Simulation summary

Bi$_{7}$SbTe$_{12}$ (space group R3m)
functional: PBE+D3(BJ)
heat of formation: -0.22 eV/atom

C49 TiSi2 (space group Cmcm)
functional: GGA-PBE
remark: doubtful: it includes the strain energy of another functional's geometry
heat of formation: -0.55 eV/atom
experiment: TiSi2 (Fddd): formation enthalpy -170.9 kJ/mol (powder, high-temperature calorimetry)

cubic silver(I) oxide
functional: LDA
remark: doubtful
heat of formation: -0.18 eV/atom
experiment: formation enthalpy -30.6 kJ/mol (298 K)

Li2SeS (space group P63mc)
functional: LDA
heat of formation: -0.97 eV/atom

Ga4Sb2AsP (space group P-42m)
functional: GGA-PBEsol
heat of formation: -0.19 eV/atom

Al$_{5}$GaSe$_{6}$, isolated sheet
functional: r²SCAN
heat of formation: -0.81 eV/atom

Sb2Se3 (space group Pnma), sheet, 1 layer
functional: rev-vdW-DF2
heat of formation: -0.13 eV/atom

Hf$_{2}$GeSiO$_{8}$ (space group I$\bar{4}$)
functional: GGA-PBE
remark: doubtful: it includes the strain energy of another functional's geometry
heat of formation: -2.79 eV/atom